According to PBEsol+DMFT, a (0 0 1) slab of Nb$_{4}$SbSe$_{8}$ (F$\bar{4}$3m, #216) (5.3 Å thick) has a largest long-lived d-shell local moment in the paramagnetic state of 0.383 μ_B, a maximum instantaneous local moment of a d shell of 1.693 μ_B and a quasiparticle mass enhancement of 1.357. At the DFT-HSE06 level, a Zn atom occupying a Ga lattice site (ZnGa) (5-fold site) in SrPtCuGa$_{2}$ (P4/nmm, #129) (Zn doping level: 12.5%) shows a N(E) within ~0.4 eV of E$_{F}$ of 0.388 states/eV per atom. According to MACE-MPA-0 (machine-learned potential), Pt$_{2}$NiAg (P4/mmm, #123) (remark: without LO-TO splitting) has a highest phonon wavenumber at q = 0 (without LO–TO splitting) of 224 cm-1. At the TM level, PtTeSe$_{4}$ (P$\bar{1}$, #2) (remark: doubtful: it includes the strain energy of another functional's geometry) shows an E$_{f}$ of -0.11 eV per atom. According to MS0, In substituting for Mg (4-fold site) in RbMg4Sb3 (R-3m) (1 in 16) (remark: doubtful: the moment doesn't fit the electron count, so bands are partly filled on this k-mesh) has a cell spin magnetic moment of 0.556 μ_B and a maximum site-projected spin moment of 0.092 μ_B. According to DFT-r2SCAN, a neutral Nb-on-Pt antisite defect (NbPt) in NbMo$_{4}$Pt$_{2}$Cu (P$\bar{4}$m2, #115) (32 atoms per supercell) has a N(E) within ~0.4 eV of E$_{F}$ of 0.714 states/eV per atom. At the r2SCAN+SOC level, a (11$\bar{2}$0) slab of PtAg$_{3}$ (R$\bar{3}$m, #166) (4.2 Å thick) (remark: doubtful: it includes the strain energy of another functional's geometry) shows a surface energy of 1.38 J m⁻². According to HSE12s, a (1 0 0) slab of Sr$_{2}$TiO$_{3}$F$_{2}$ (P4/nmm, #129) (7.5 Å thick) has a computed direct band gap of 5.308 eV. At the DFT-HSE06 level, K$_{2}$ZnO$_{2}$ (Ibam, #72) shows a computed largest E$_{g}$ near the Fermi energy of 3.621 eV and a computed HOMO-LUMO energy gap ΔE$_{HL}$ of 3.621 eV. According to DFT-PBEsol, a neutral Se vacancy (site 3 of 3) in a sheet of Hf3TiS5Se3 (36-atom cell, from the pure elements) has a defect formation energy of 2.58 eV. At the DFT-r2SCAN level, B19 TiAu (Pmma, #51) shows an a-axis lattice constant of 4.607 Å, a b-axis lattice constant of 2.961 Å, a length of lattice vector c of 4.941 Å, a mass per unit volume of 12.06 g/cm3, an average nearest-neighbor distance ⟨d$_{NN}$⟩ of 2.831 Å and a closest atom–atom distance of 2.831 Å. In the lab, it shows a = 4.632, c = 4.886 Å (orthorhombic Pmma, 300 K, x-ray diffraction, on the paper's own axes). At the DFT-r2SCAN level, Sc$_{2}$NiGa (P4/mmm, #123) shows an E$_{f}$ of -0.59 eV per atom. According to DFT-PBEsol, a neutral Co interstitial (Co$_\text{i}$) in 4H-SiC (72 atoms per supercell) has a cell spin magnetic moment of 1 μ_B and a maximum site-projected spin moment of 0.557 μ_B. At the DFT-HSE06 level, In$_{6}$Sn (R$\bar{3}$, #148) (remark: doubtful) shows a N(E) within ~0.4 eV of E$_{F}$ of 0.467 states/eV per atom. At the r2SCAN+rVV10 level, a neutral O interstitial in Ti6Sn2O (P-3m1) (27-atom cell, from the pure elements) shows a defect formation energy of -3.41 eV. At the HSE06+D3 level, a 2D sheet of GaSeF (Pnnm, #58) (2 monolayers) shows an electron affinity of 4.40 eV. At the DFT-r2SCAN level, a Na atom occupying a Zr lattice site (NaZr) in ZrTa$_{3}$Nb$_{4}$ (P4/mmm, #123) (1/4 substitution) shows a N(E) within ~0.4 eV of E$_{F}$ of 1.326 states/eV per atom. At the DFT-PBEsol level, a Sn atom occupying a S lattice site (SnS) (site 1 of 2) in Sc$_{2}$S$_{3}$ (Fddd, #70) (1/24 substitution) (remark: doubtful: this method may have relaxed the cell to another structure than the given one) shows a cell spin magnetic moment of 0.165 μ_B and a maximum site-projected spin moment of 0.039 μ_B. At the PET-OMat-S (machine-learned potential) level, EuFe$_{2}$Si$_{2}$ (I4/mmm, #139) shows a Hill-averaged shear modulus G$_{H}$ of 63.05 GPa, a Young's modulus E in the Hill approximation of 154.8 GPa, a Poisson's ratio (Hill) of 0.228, a longitudinal sound velocity v$_{l}$ (polycrystalline) of 5.165 km/s, an aggregate shear-wave velocity V$_{S}$ of 3.066 km/s and an elastic-constant Debye temperature T$_{D}$ of 402.5 K. At the DFT-HSE06 level, a slab model of the (100) surface of Ca$_{2}$Pd$_{2}$Bi (thickness ≈ 8 Å, indices referred to the ordered cell, Mg substituted for the outermost Ca) shows a computed band-gap energy of 0.00 eV. According to r2SCAN+D3(BJ)-ATM, a neutral I-on-Br antisite in Cs2PdI2Br4 (I4/mmm) (36-atom cell, from the pure elements) (remark: doubtful: it includes the strain energy of another functional's geometry) has a defect formation energy of 0.37 eV. According to r2SCAN+rVV10, W$_{2}$SnS$_{5}$Te (Cm, #8) has a hole effective mass m$_{h}$* harmonically averaged over directions of 0.527 m_0. According to DFT-r2SCAN, La$_{3}$Ga$_{3}$Ge (Imm2, #44) has a N(E) within ~0.2 eV of E$_{F}$ of 0.640 states/eV per atom. At the BEEF-vdW level, a B atom occupying a N lattice site (BN) (site 1 of 2) in beta-Cr$_{2}$N (B doping level: 16.7%) shows a N(E) within ~0.4 eV of E$_{F}$ of 1.181 states/eV per atom. According to DFT-HSE06, YLu$_{3}$W$_{4}$N$_{12}$ (C2, #5) has an E$_{f}$ of -1.05 eV per atom. According to TASK, AlB$_{7}$Sb$_{8}$ (Imm2, #44) has an effective mass of electrons of 0.22 m_0. At the DFT-HSE06 level, a (0 0 1) slab of Ni$_{2}$PtF$_{8}$ (C2/m, #12) (8.3 Å thick) (remark: not the ground state) shows a surface energy of 0.13 J m⁻². According to DFT-HSE06, a Sc atom occupying a Hf lattice site (ScHf) in ordered Hf$_{0.5}$Ti$_{0.5}$Te$_{2}$ (Imma, #74) (1/4 substitution) has a substitutional energy of -0.58 eV. At the DFT-HSE06 level, a Na atom occupying a Nb lattice site (NaNb) in NbRh (P4/mmm, #123) (1/16 substitution) (remark: doubtful: it includes the strain energy of another functional's geometry) shows a substitutional energy of 2.50 eV. At the r2SCAN+SOC level, a neutral Ge-on-Al antisite defect (GeAl) in Ca$_{2}$Zn$_{4}$AlGe$_{3}$ (P$\bar{4}$m2, #115) (40-site supercell, all Δμ = 0 relative to the elemental phases) (remark: doubtful: it includes the strain energy of another functional's geometry) shows a defect formation energy of 0.18 eV. At the DFT (LDA) level, Ag substituting for Hg in Rb2NaHgF6 (Fm-3m) (1 in 4) (remark: doubtful: it includes the strain energy of another functional's geometry) shows a substitutional energy of 0.47 eV. According to HSEsol, a (1 1 0) slab of CrTiCN (P4mm, #99) (10.4 Å thick) (remark: doubtful) has a work function φ of 3.86 eV.